* Cu3PSe4 (I-42m, no. 121): r2SCAN+D3(BJ) calculated largest Eg near the Fermi energy 0.303 eV, calculated HOMO-LUMO gap 0.303 eV; vs experimental value: Cu3PSe4 (Pmn21): band gap 1.35 eV (optical band gap)
* In3Ga2N5 (I-4m2, no. 119): PBE0 calculated largest Eg near the Fermi energy 1.794 eV, calculated HOMO-LUMO gap 1.794 eV
* Zn5S3Te2 (Cm): GAM calculated largest Eg near the Fermi energy 0.523 eV, calculated HOMO-LUMO gap 0.523 eV
* MgMoN2 (P63/mmc, no. 194), substitutional Sr on the Mg site, 1-in-8 replacement: DD-RSH-CAM calculated largest Eg near the Fermi energy 1.139 eV, calculated HOMO-LUMO gap 1.139 eV
* MgVO2 (I41/amd, no. 141), substitutional Zr on the vanadium site, 1-in-8 replacement: LC-ωPBE (remark: doubtful: the cell isn't fully relaxed) calculated largest Eg near the Fermi energy 6.543 eV, calculated HOMO-LUMO gap 6.543 eV, total magnetization of the cell 1 Bohr magnetons, maximum spin magnetic moment on a single atom 2.405 Bohr magnetons
* Bi4As2S3 (P-3m1), neutral As-on-Bi antisite (3-fold site), 36-atom cell: HSE06+D3(BJ) calculated largest Eg near the Fermi energy 1.010 eV, calculated HOMO-LUMO gap 1.010 eV
* NaLiSn2Br6 (R3): hybrid DFT (HSE06) calculated largest Eg near the Fermi energy 3.014 eV, calculated HOMO-LUMO gap 3.014 eV
* MgZn5S5Se (P3m1, no. 156), neutral Se-site vacancy, 48-atom supercell: DFT (LDA) calculated largest Eg near the Fermi energy 1.079 eV, calculated HOMO-LUMO gap 1.079 eV
* 3R-CuAlO2: hybrid DFT (HSE06) calculated largest Eg near the Fermi energy 3.486 eV, calculated HOMO-LUMO gap 3.486 eV
* Cd5HgSe6 (R3), Sb substituting for Se (site 3 of 4), 1 in 12: hybrid DFT (HSE06) calculated largest Eg near the Fermi energy 0.685 eV, calculated HOMO-LUMO gap 0.000 eV
* Ga3Al3P5As (P2, no. 3), substitutional Ge on the Al site (next to 1 As and 3 P), 1-in-6 replacement: hybrid DFT (HSE06) calculated largest Eg near the Fermi energy 1.640 eV, calculated HOMO-LUMO gap 0.000 eV
* Th2S2SeH2, nanosheet: HISS calculated largest Eg near the Fermi energy 4.134 eV, calculated HOMO-LUMO gap 4.134 eV
* K2ZnBr4 (P21/m, no. 11), neutral Zn-site vacancy, 28-atom supercell: hybrid DFT (HSE06) calculated largest Eg near the Fermi energy 2.429 eV, calculated HOMO-LUMO gap 2.241 eV
* hexagonal perovskite BaNiO3, substitutional Al on the Ni site, 1-in-6 replacement: OFR2 calculated largest Eg near the Fermi energy 1.463 eV, calculated HOMO-LUMO gap 0.000 eV
* Li2AgTlCl6 (R3), Sn substituting for Tl, 1 in 4: hybrid DFT (HSE06) (remark: doubtful: a missing or small moment may come from starting with too little spin, or none) calculated largest Eg near the Fermi energy 2.430 eV, calculated HOMO-LUMO gap 0.000 eV
* AcBr2I (Cmcm, no. 63), neutral Br-on-I antisite, 24-atom supercell: rVV10 calculated largest Eg near the Fermi energy 2.764 eV, calculated HOMO-LUMO gap 2.764 eV
* Y2Sc4InN7 (R-3m, no. 166), substitutional Cd on the Sc site (site 2 of 2), 1-in-12 replacement: DD-RSH-CAM calculated largest Eg near the Fermi energy 1.603 eV, calculated HOMO-LUMO gap 0.000 eV
* In3Al3P4Sb2 (P1): hybrid DFT (HSE06) calculated largest Eg near the Fermi energy 0.730 eV, calculated HOMO-LUMO gap 0.730 eV
* NbTeBr3 (P2/c), neutral Cu interstitial, 40-atom cell: rVV10 (remark: doubtful: the moment doesn't fit the electron count, so bands are partly filled on this k-mesh) calculated largest Eg near the Fermi energy 0.422 eV, calculated HOMO-LUMO gap 0.000 eV
* MgGa2Se2Te2 (P1, no. 1), neutral Ga-site vacancy (site 1 of 2), 35-atom supercell: hybrid DFT (HSE06) calculated largest Eg near the Fermi energy 1.186 eV, calculated HOMO-LUMO gap 1.186 eV, total magnetization of the cell 1 Bohr magnetons, maximum spin magnetic moment on a single atom 0.323 Bohr magnetons
* TiVO3 (R-3), F substituting for O, 1 in 24: r2SCAN+rVV10 calculated largest Eg near the Fermi energy 0.317 eV, calculated HOMO-LUMO gap 0.317 eV
* ZrGeSiN4 (I212121, no. 24), substitutional Al on the Ge site, 1-in-4 replacement: DD-r2SCANH calculated largest Eg near the Fermi energy 2.992 eV, calculated HOMO-LUMO gap 0.617 eV, total magnetization of the cell 1 Bohr magnetons, maximum spin magnetic moment on a single atom 0.291 Bohr magnetons
* In5Ga2N7 (I-4m2, no. 119), substitutional Sn on the In site (site 1 of 3), 20% Sn doping: hybrid DFT (HSE06) calculated largest Eg near the Fermi energy 0.204 eV, calculated HOMO-LUMO gap 0.000 eV
* 2H-ScCuO2 (P63/mmc, no. 194), substitutional Cr on the Sc site, 12.5% Cr doping: DFT (r2SCAN) calculated largest Eg near the Fermi energy 2.329 eV, calculated HOMO-LUMO gap 2.329 eV; vs experimental value: undoped ScCuO2 (phase not stated): band gap 3.5 eV